{"compound": "Pt3 Rh1", "space_group": "P4/mmm", "lab value": "Pt3 Rh1 (alloy, Fm-3m): Young's modulus 201.3 GPa (compiled from Darling)", "method": "PET-OMAD-S (machine-learned potential)", "G_Hill [GPa]": 83.78, "Hill-averaged Young's modulus [GPa]": 227.8, "elastic constant C11 [GPa]": 403.6, "elastic constant C12 [GPa]": 183.1, "elastic constant C13 [GPa]": 228.2, "elastic constant C33 [GPa]": 351.1}
{"compound": "Cl1 La1 O1 Pb1 S1", "space_group": "Pm", "method": "SevenNet-0+D3(BJ) (machine-learned potential)", "G_Hill [GPa]": 13.50, "Hill-averaged Young's modulus [GPa]": 36.42, "highest phonon frequency at q = 0 for the cell used in the calculation [1/cm]": 424.2, "ν_H": 0.349, "longitudinal wave speed c_L in a polycrystal [km/s]": 3.204, "shear sound speed (polycrystalline) [km/s]": 1.544}
{"compound": "ordered Al0.75Ga1.25SiO5", "space_group": "P1", "method": "SevenNet-0 (machine-learned potential)", "G_Hill [GPa]": 58.22, "Hill-averaged Young's modulus [GPa]": 144.3, "highest phonon frequency at q = 0 for the cell used in the calculation [1/cm]": 1016, "energy relative to the composition-weighted average of Al2SiO5 and Ga2SiO5 in their Pnnm forms [meV atom⁻¹]": 1.823, "ν_H": 0.240, "longitudinal wave speed c_L in a polycrystal [km/s]": 6.686}
{"compound": "Rb2ThAu2S4", "space_group": "C2/m", "method": "MACE-MPA-0+D3(BJ) (machine-learned potential)", "G_Hill [GPa]": 17.91, "Hill-averaged Young's modulus [GPa]": 46.08, "ν_H": 0.286, "longitudinal wave speed c_L in a polycrystal [km/s]": 2.996, "shear sound speed (polycrystalline) [km/s]": 1.639, "elastic-constant Debye temperature T_D [K]": 184.6}